Crystal & Symmetry & Theory & Computed E$_g$ (direct) [eV] & experimental value \\
\hline
spinel CuInSnS$_4$ & #74 & HSE06 & 1.520 & CuInSnS4 (I-4): band gap 1.4 eV (nanostructure, UV-vis absorption) \\